{"compound": "tetragonal ErCo2Si2", "space_group": "I4/mmm", "measured": "volume = 14.56 Å³/atom (295 K, diffraction)", "method": "r2SCAN meta-GGA", "atomic volume [Å³ per atom]": 14.2}
{"compound": "DyO(NO3)", "space_group": "Aem2", "method": "HSE06 hybrid DFT", "remark": "4f levels left out", "theoretical bandgap [eV]": 5.00}